Computed values

## monoclinic AgAlCl4 (C2/m), nanosheet, layer number N = 1
HSE06@PBE results
calculated band gap: 4.77 eV

## orthorhombic HfNiSi2 (100) (Pmn21), 5.7 Å thin film
r2SCAN meta-GGA results
calculated band gap: 0.00 eV

## AgBiS (Pnma), (010) surface, 4.4 Å film
DFT (PBEsol) results
calculated band gap: 0.48 eV

## monoclinic Cl4Hf3N4Zr (Cm), nanosheet, 2-layer-thick film
optB88-vdW results
calculated band gap: 2.16 eV

## monoclinic Bi2Sb2SeTe5 (Cm)
HSE06 hybrid DFT results
calculated band gap: 0.19 eV

## dhcp K (10-10) (P63/mmc), 16.3 Å thin film
r2SCAN meta-GGA results
calculated band gap: 0.00 eV
experimental value: bulk K (phase not stated): band gap 0 eV (a metal, no gap)

## monoclinic Pt2SSe3 (Pm), nanosheet, 2-layer-thick film
DFT-LDA results
calculated band gap: 0.46 eV

## trigonal Al3As6B2Ga (P31m)
PBE+D3(BJ) results
calculated band gap: 0.58 eV

## triclinic C4HfNbTa2 (P-1)
PW91 results
calculated band gap: 0.00 eV

## monoclinic AlAs3GaIn2Sb (Pm)
DFT (PBEsol) results
calculated band gap: 0.00 eV

## rhombohedral BiFe2O6Ti (R3)
DFT (PBEsol) results
remark: not the ground state
calculated band gap: 0.00 eV

## Ti, (0001) film, about 12 Å thick, with Ta for the outermost Ti
r2SCAN meta-GGA results
calculated band gap: 0.00 eV

## tetragonal BrCaH (P4/nmm), nanosheet, 2-layer-thick film
HSE06@PBE results
calculated band gap: 5.53 eV

## orthorhombic PdSSe (010) (Pca21), 17.1 Å thin film
HSE06+D3(BJ)-ATM results
calculated band gap: 0.48 eV
experimental value: bulk PdSSe (PdS2 type): band gap 0.65 eV

## trigonal SSeZr (P3m1), nanosheet, 3-layer-thick film
HSE06@PBE results
remark: doubtful: the k-mesh, or the interpolation on it, may be too coarse
calculated band gap: 1.30 eV
experimental value: bulk SSeZr (alloy, P-3m1): band gap 1.32 eV (optical absorption)

## rhombohedral Cd2STe (11-20) (R3m), 6.7 Å thin film
PBE0@PBE results
calculated band gap: 2.91 eV

## Mg6Zn5In (Imm2)
r2SCAN meta-GGA results
calculated band gap: 0.00 eV

## monoclinic N3Nb5V (010) (Cm), 13.7 Å thin film
DFT (PBE) results
calculated band gap: 0.00 eV

## cubic Al2CdSe4 (Fd-3m)
PBE+D3(BJ) results
calculated band gap: 1.61 eV
experimental value: Al2CdSe4 (I-4): band gap 3.08 eV (13 K, optical energy gap)

## m-HfO2 (010), 10.3 Å thin film
DFT (PBEsol) results
remark: doubtful: the cell's symmetry or starting geometry may have kept it from a lower structure
calculated band gap: 1.93 eV
experimental value: bulk HfO2 (monoclinic, P21/c): band gap 5.8 eV

## Ga3AlSb4 (Amm2)
WC results
calculated band gap: 0.31 eV

## trigonal AlAsPTl (11-20) (P3m1), 10.3 Å thin film
HSE06+D3(BJ) results
calculated band gap: 1.15 eV

## corundum-type Ga2O3
DFT (PBE) results
calculated band gap: 2.34 eV
experimental value: band gap 5.1 eV (α, corundum)

## orthorhombic O4SiSn (Pnc2)
PBE0@PBE results
calculated band gap: 5.03 eV